crystal & space group & case & experimental value & functional & remark & result \\
\hline
h-MnYO3 & P63cm, hexagonal & - & ordered moment 3.3 μB (for Mn, 10 K, neutron powder diffraction) & PBE+U & - & largest single-site spin moment (m_max) 3.930 Bohr magnetons \\
TiZrSr2O6 & Fm-3m, cubic & - & - & TPSS & - & energy per atom referenced to the P4/mmm structure -14.34 meV per atom \\
W3Mo & Fm-3m, cubic & biaxial ε_∥ = +2%, (001) plane & - & EAM (force field) & - & volume 16.3 Å³/atom \\
AlTiBi2O6 & Fm-3m, cubic & - & - & DFT (PBE) & - & volume 11.7 Å³/atom \\
YNbPtZn & Pm & +0.5% biaxial strain in the (001) plane & - & CHGNet 0.3.0 (machine-learned potential) & doubtful: it relaxed to a cell whose proportions differ from the given one's by over 8% & volume 19.8 Å³/atom \\
TaNF & Cmmm, orthorhombic & - & - & DFT (PBE) & doubtful: it includes the strain energy of another functional's geometry & formation energy per atom -1.59 eV/atom \\
TlMg10As & Amm2, orthorhombic & - & - & DFT (PBE) & - & calculated bandgap 0.00 eV \\
SbB5P6 & Amm2, orthorhombic & - & - & PET-MAD-S 1.6 (machine-learned potential) & doubtful: it includes the strain energy of another functional's geometry & formation energy per atom 0.37 eV/atom \\
Sc2Ge2Te5 & P-3m1, trigonal & - & - & rev-vdW-DF2 & - & calculated minimum vertical band gap 0.781 eV \\
ZrHfGe2O8 & I-4, tetragonal & biaxial ε_∥ = +3%, (100) plane & - & MACE-MPA-0 (machine-learned potential) & - & volume 11.1 Å³/atom \\
GaTi2 & P63/mmc, hexagonal & - & - & DFT (PBE) & - & near-Fermi-level density of states (DOS, window half-width ≈ 0.2 eV) 1.235 states/eV per atom; free-carrier plasma energy averaged over all directions 3.479 eV; unscreened plasma energy in the basal plane 2.718 eV; Drude plasma energy ħω_p along the c axis 4.641 eV; ρ_0λ averaged over transport directions 10.42 10⁻¹⁶ Ω m²; basal-plane resistivity scaling figure of merit (ρ_0λ) 15.23 10⁻¹⁶ Ω m² \\
HfSSe & P2/m, monoclinic & - & - & PBE+D3(BJ) & - & length of lattice vector a 5.957 Å; b lattice parameter 3.657 Å; unit-cell parameter c 6.320 Å; mass density 6.985 g cm⁻³; average nearest-neighbor distance 2.580 Å; β (conventional cell) 91.20 ° \\